{"formula": "full-Heusler Co2GaMn", "case": "+1% biaxial strain parallel to (111)", "experiment": "unstrained Co2GaMn (L21, Fm-3m): ordered moment = 3 μB (for Mn)", "xc": "N12", "density of states N(E) averaged over approximately EF ± 0.2 eV [states/eV per atom]": 0.545, "mean Fermi velocity ⟨vF⟩ [10⁵ m/s]": 1.809, "spin polarization ratio near the Fermi energy [%]": 74.94, "largest local magnetic moment (spin contribution) [μB]": 2.632, "E(ε) − E(0) [meV per atom]": 2.874, "mean biaxial stress (tension positive) [GPa]": 4.255}
{"formula": "PPt3Y", "sg": "P4mm, no. 99", "case": "-3% biaxial strain parallel to (001), zero out-of-plane strain", "xc": "MS-PBEl", "density of states N(E) averaged over approximately EF ± 0.2 eV [states/eV per atom]": 0.362, "E(ε) − E(0) [meV per atom]": 43.23, "mean biaxial stress (tension positive) [GPa]": -14.60}
{"formula": "Al2HfPd", "sg": "P4/mmm, no. 123", "xc": "r²SCAN", "density of states N(E) averaged over approximately EF ± 0.2 eV [states/eV per atom]": 0.384, "mean Fermi velocity ⟨vF⟩ [10⁵ m/s]": 6.629, "isotropically averaged Drude plasma energy [eV]": 5.401, "ħω_p,ab [eV]": 5.488, "intraband plasma frequency ωp (E ∥ c) [eV]": 5.222, "directionally averaged resistivity–mean free path product [10⁻¹⁶ Ω m²]": 12.05}
{"formula": "PdAg", "sg": "P-6m2", "xc": "BEEF-vdW", "density of states N(E) averaged over approximately EF ± 0.2 eV [states/eV per atom]": 0.502, "mean Fermi velocity ⟨vF⟩ [10⁵ m/s]": 6.199, "isotropically averaged Drude plasma energy [eV]": 5.942, "ħω_p,ab [eV]": 6.063, "intraband plasma frequency ωp (E ∥ c) [eV]": 5.692, "directionally averaged resistivity–mean free path product [10⁻¹⁶ Ω m²]": 9.955}
{"formula": "L12 FePd3", "experiment": "ordered moment = 3 μB (for Fe, neutron diffraction)", "xc": "HSEsol", "density of states N(E) averaged over approximately EF ± 0.2 eV [states/eV per atom]": 0.321, "spin polarization ratio near the Fermi energy [%]": -52.28, "largest local magnetic moment (spin contribution) [μB]": 3.820}
{"formula": "RhSi6Sr", "sg": "P4/mmm, no. 123", "xc": "HSE", "density of states N(E) averaged over approximately EF ± 0.2 eV [states/eV per atom]": 0.147}
{"formula": "ilmenite-type IrMnO3", "xc": "vdW-DF-cx", "remark": "not the ground state", "density of states N(E) averaged over approximately EF ± 0.2 eV [states/eV per atom]": 0.830, "largest local magnetic moment (spin contribution) [μB]": 3.843}
{"formula": "CuScZnZr", "sg": "P4mm, no. 99", "case": "same cell size and shape as ScZrAuZn", "xc": "HSE", "density of states N(E) averaged over approximately EF ± 0.2 eV [states/eV per atom]": 0.832, "mean Fermi velocity ⟨vF⟩ [10⁵ m/s]": 2.406}
{"formula": "PdTi", "sg": "Pmma, no. 51", "case": "same cell size and shape as TiAg", "xc": "DFT-LDA", "density of states N(E) averaged over approximately EF ± 0.2 eV [states/eV per atom]": 1.332, "mean Fermi velocity ⟨vF⟩ [10⁵ m/s]": 2.523}
{"formula": "AlGa3La", "sg": "I4mm, no. 107", "xc": "HISS", "density of states N(E) averaged over approximately EF ± 0.2 eV [states/eV per atom]": 0.270}
{"formula": "EuGe2-type barium silicide", "case": "-1.5% biaxial strain parallel to (0001)", "xc": "r²SCAN", "density of states N(E) averaged over approximately EF ± 0.2 eV [states/eV per atom]": 0.275, "mean Fermi velocity ⟨vF⟩ [10⁵ m/s]": 5.758, "isotropically averaged Drude plasma energy [eV]": 3.375, "ħω_p,ab [eV]": 3.553, "intraband plasma frequency ωp (E ∥ c) [eV]": 2.986, "directionally averaged resistivity–mean free path product [10⁻¹⁶ Ω m²]": 29.04}
{"formula": "Ag2CaSn3", "sg": "P6/mmm, no. 191", "case": "same cell size and shape as BaAg2Sn3", "xc": "r²SCAN", "density of states N(E) averaged over approximately EF ± 0.2 eV [states/eV per atom]": 0.389}
{"formula": "Mo2Nb4V3", "sg": "P-3m1, no. 164", "xc": "HISS", "density of states N(E) averaged over approximately EF ± 0.2 eV [states/eV per atom]": 0.816}
{"formula": "Al3PtY2", "sg": "R-3m, no. 166", "xc": "GGA-PBEsol", "density of states N(E) averaged over approximately EF ± 0.2 eV [states/eV per atom]": 0.618, "Hill shear modulus [GPa]": 61.20, "isotropic Young's modulus in the Voigt–Reuss–Hill (VRH) scheme [GPa]": 153.8, "elastic stiffness constant C11 [GPa]": 185.8, "elastic stiffness constant C12 [GPa]": 60.68, "elastic stiffness constant C13 [GPa]": 65.05}
{"formula": "TiSi2-type titanium digermanide", "case": "+1% biaxial strain parallel to (100)", "xc": "HSE", "density of states N(E) averaged over approximately EF ± 0.2 eV [states/eV per atom]": 0.284, "E(ε) − E(0) [meV per atom]": 3.157, "mean biaxial stress (tension positive) [GPa]": 3.002}
{"formula": "Al2Ta", "sg": "P6222, no. 180", "case": "at a pressure of 10 GPa", "xc": "MS-PBEl", "density of states N(E) averaged over approximately EF ± 0.2 eV [states/eV per atom]": 0.657}